{"formula": "Zr₂CrZn₃", "sg": "R3̄m, #166", "xc": "PBEsol+DMFT", "calculated electronic band gap [eV]": 0.00}
{"formula": "FrRbK2OI2", "sg": "I4mm", "xc": "r2SCAN", "remark": "without LO-TO splitting", "top zone-centre optical mode [cm-1]": 267}
{"formula": "Mg₆Ga₃Si₂Ge", "sg": "C2, #5", "xc": "r2SCAN", "average volume per atom [Å3/atom]": 19.3}
{"formula": "NbPt₄", "sg": "I4/m, #87", "xc": "r2SCAN", "formation energy per atom [eV/atom]": -0.56}
{"formula": "ZnCd2Al2Te6", "sg": "P1", "xc": "PBEsol", "polycrystalline shear wave velocity [km s⁻¹]": 1.689, "Debye characteristic temperature from elastic data [K]": 176.8}
{"formula": "K₄SiGeP₄", "sg": "I222, #23", "xc": "HSE06", "calculated electronic band gap [eV]": 1.83}
{"formula": "ZrTiCo₆Al₄", "sg": "I4/mmm, #139", "xc": "PBEsol", "bulk elastic modulus [GPa]": 183}
{"formula": "Zr₃InB₄", "sg": "Pmmm, #47", "xc": "HSE06", "formation energy per atom [eV/atom]": -0.83}
{"formula": "HfTiB4", "sg": "P6/mmm", "case": "1 + 1 superlattice", "xc": "r2SCAN", "crystallographic density D_x [g/cm3]": 8.109, "mean NN distance [Å]": 2.002, "lattice parameter a [Å]": 3.083, "lattice parameter c [Å]": 6.706, "average bond length from Ti to its 12 closest atoms [Å]": 2.388, "average bond length from Hf to its 12 closest atoms [Å]": 2.504}
{"formula": "Pb₂TeBr₂", "sg": "R3̄m, #166", "xc": "r2SCAN+rVV10", "electron effective mass [m₀]": 0.24}
{"formula": "Sc₂HfN₂", "sg": "R3̄m, #166", "xc": "PBEsol", "polycrystalline Poisson's ratio ν (Hill average)": 0.334}
{"formula": "Rb₂Sc₂F₄Br₃Cl", "sg": "I4mm, #107", "xc": "PET-MAD-S 1.6 (machine-learned potential)", "formation energy per atom [eV/atom]": -3.13}
{"formula": "Mg₃ZnO₄", "sg": "P4/nmm, #129", "case": "-1.5% biaxial strain in the (001) plane", "xc": "rigid-ion Morse (force field)", "strain energy E_s [meV atom⁻¹]": 4.665, "average in-plane stress (σ_xx + σ_yy)/2 (tensile > 0) [GPa]": -5.507}
{"formula": "TiNiGe", "sg": "P6̄m2, #187", "case": "on the lattice of TiIrGe", "xc": "HSE06", "remark": "without LO-TO splitting", "top zone-centre optical mode [cm-1]": 234}
{"formula": "Ti₂V₂W₃", "sg": "R3̄m, #166", "xc": "r2SCAN", "room-temperature resistivity [μΩ-cm]": 34.4}
{"formula": "B₂PAs", "sg": "P4̄m2, #115", "xc": "DSH", "calculated electronic band gap [eV]": 1.85}
{"formula": "Ba₂MgCaSe₄", "sg": "P2/m, #10", "xc": "SevenNet-l3i5 (machine-learned potential)", "average volume per atom [Å3/atom]": 29.9}
{"formula": "wurtzite BP", "sg": "P6₃mc, #186", "case": "-1.6% uniaxial strain along [11-20]", "measured": "unstrained BP (F-43m): volume = 11.77 Å³/atom (diffraction)", "xc": "CAM-B3LYP", "average volume per atom [Å3/atom]": 11.4}
{"formula": "NiAuPb₂", "sg": "P3̄m1, #164", "case": "-1.2% biaxial strain in the (10-10) plane", "xc": "N12-SX", "density of electronic states g(E) within roughly 0.2 eV on either side of the Fermi level [states/eV per atom]": 0.397, "average band velocity magnitude at E_F [10⁵ m/s]": 9.877}
{"formula": "CsRbK₂Cl₄", "sg": "P2/m, #10", "xc": "PBEsol", "min. optical phonon freq. at Γ (imag. as negative) [cm-1]": 41.25, "direction-averaged optical dielectric constant": 2.432, "directionally averaged long-wavelength refractive index": 1.559}
{"formula": "LiTiIrSn", "sg": "F4̄3m, #216", "case": "on the lattice of LiHfIrSn", "xc": "r2SCAN", "ε_s": 36.3}
{"formula": "ZrTiNi₂Ge₄", "sg": "P4mm, #99", "xc": "HISS", "remark": "without LO-TO splitting", "top zone-centre optical mode [cm-1]": 282}
{"formula": "FrBiCl6", "sg": "R-3", "xc": "SOGGA", "bulk elastic modulus [GPa]": 8}
{"formula": "HfTi2N2", "sg": "Immm", "case": "at 5 GPa", "xc": "PET-OMat-S (machine-learned potential)", "remark": "without LO-TO splitting", "top zone-centre optical mode [cm-1]": 610}
{"formula": "In₃AlP₃As", "sg": "Amm2, #38", "case": "-1.2% biaxial strain in the (010) plane", "xc": "r2SCAN", "min. optical phonon freq. at Γ (imag. as negative) [cm-1]": 52.43, "direction-averaged optical dielectric constant": 9.216, "directionally averaged long-wavelength refractive index": 3.036}
{"formula": "LaCo₂Ga₂", "sg": "I4/mmm, #139", "xc": "r2SCAN", "average volume per atom [Å3/atom]": 17.2}
{"formula": "Sc2AsBi", "sg": "P63/mmc", "case": "at 1.5 GPa", "xc": "SevenNet-0 (machine-learned potential)", "remark": "without LO-TO splitting", "top zone-centre optical mode [cm-1]": 213}
{"formula": "Mg2GeO4", "sg": "Imma", "measured": "Mg2GeO4 (spinel, Fd-3m): optical gap = 5.1 eV (film, spectroscopic ellipsometry)", "xc": "sX-LDA", "calculated electronic band gap [eV]": 4.71}
{"formula": "In₁₀PN", "sg": "P2/m, #10", "xc": "PBEsol", "bulk elastic modulus [GPa]": 47}
{"formula": "TaNO", "sg": "I41md", "case": "-0.75% biaxial strain in the (001) plane", "measured": "unstrained TaNO (P21/c): highest zone-centre phonon = 835 cm⁻¹ (powder, Raman at ambient conditions)", "xc": "PBEsol", "remark": "without LO-TO splitting", "top zone-centre optical mode [cm-1]": 777}
{"formula": "K₂NaLiTeSe", "sg": "I2₁2₁2₁, #24", "xc": "HSE06", "average volume per atom [Å3/atom]": 30.0}
{"formula": "PbSiO3", "sg": "Pm-3m", "measured": "PbSiO3 (P2/c): volume = 14.93 Å³/atom (diffraction)", "xc": "LDA", "average volume per atom [Å3/atom]": 9.9}